DFT results

Crystal, Space group, System, Theory, Remark, Volume [Å³/atom], experiment
MgTaPd6, P4/mmm, -, LAK, -, 16.3, -
BaNi₃Ag₂, No. 191, -, TM, -, 17.4, -
Al2B3P4Sb, R3m, -, SCAN+rVV10, -, 16.3, -
K2SrSiO4, I-42m, -, AM05, -, 16.7, -
NbPd, No. 51, -, HISS, -, 15.9, -
ordered Mg₀.₂Zn₀.₈Se, No. 119, -1.5% biaxial strain parallel to (001), r2SCAN, -, 23.1, -
BaAu₂P₄, No. 70, +2% biaxial strain parallel to (010), HSE06, -, 23.8, "unstrained BaAu2P4 (Fddd): volume 22.54 Å³/atom (293 K, diffraction)"
Mo₂TaW₂N₅, No. 156, -, MACE-MPA-0 (machine-learned potential), -, 10.1, -
WAlO4, Cmmm, +2.4% biaxial strain in the (010) plane, r2SCAN, -, 10.2, unstrained WAlO4 (C2/m): volume 9.78 Å³/atom (diffraction)
ordered Rb₂KAu₂Br₀.₅Cl₀.₅, No. 44, -, r2SCAN, -, 32.7, -
ZnSnBr₆, No. 148, -, LDA, -, 25.8, -
HHgCl₃, No. 2, -, r²SCAN+D4, -, 25.1, -
LiY₂AuO₂Te₂, No. 115, +0.8% [100] uniaxial strain, OFR2, doubtful: the cell isn't fully relaxed, 19.3, -
MgNdCo₂P₂, No. 164, -, SevenNet-l3i5 (machine-learned potential), -, 15.3, -
PtV₂Si₂, No. 127, -, r2SCAN, -, 13.4, -
Y₂LuAlO₆, No. 148, +1% biaxial strain parallel to (101̄0), SevenNet-l3i5+D3(BJ) (machine-learned potential), -, 12.2, -
TiPt₂SSe₅, No. 156, -, r²SCAN+D3(BJ), -, 21.2, -
TiMo2TaSi4, Pmm2, +3% uniaxial strain along [010], PET-OMAD-S (machine-learned potential), -, 14.7, -
ordered LiIn₀.₅Al₀.₅Se₁.₅S₀.₅, No. 8, -, r2SCAN, -, 23.5, -
AgAl₂B₆, No. 191, -, HSE12s+SOC, -, 9.1, -
MgYIr₂Ga₂, No. 164, -, revTPSS, -, 17.3, -
zinc-blende CdTe, No. 216, -, AFQMC, -, 34.4, volume 34.01 Å³/atom (diffraction)
Rh₃Al₅, No. 99, -, PET-OMat-S (machine-learned potential), -, 14.9, -
Al₅P₃O₃, No. 25, -, LDA, -, 17.5, -
ordered AlP₀.₅As₀.₅, No. 156, +1.5% [0001] uniaxial strain, GFN1-xTB (tight binding), -, 21.6, -
ordered Pd₂In₀.₅Ga₀.₅Al₂, No. 12, -, PBEsol, -, 16.6, -
Hf₃ZrTi₂Au₃Cu₃, No. 35, -, HISS, -, 17.3, -
HfTi2Pt4Bi4, I-42m, -, r2SCAN, -, 23.4, -
MgScAuCu, No. 216, -, revTPSS, -, 17.0, -
gittinsite (CaZrSi₂O₇), -, -, SevenNet-0+D3(BJ) (machine-learned potential), -, 12.6, volume 12.38 Å³/atom (diffraction)
CuAg₂C₃N₃S₃, No. 8, +3.6% biaxial strain parallel to (001), BEEF-vdW, -, 23.3, -
V₄AlC₂P, No. 187, -, PBEsol, -, 11.3, -